BiReO4 (Cmcm): theory against experiment

Volume. Calculations give 13.33 Å³/atom with rSCAN, 13.23 Å³/atom with PET-MAD-S 1.6 (machine-learned potential), 13.28 Å³/atom with DFT-r2SCAN, 13.74 Å³/atom with DFT-PBE, 13.31 Å³/atom with DFT-PBEsol, 13.12 Å³/atom with r2SCAN+rVV10 and 13.06 Å³/atom with DFT (LDA). In the lab it is 13.20 Å³/atom (diffraction).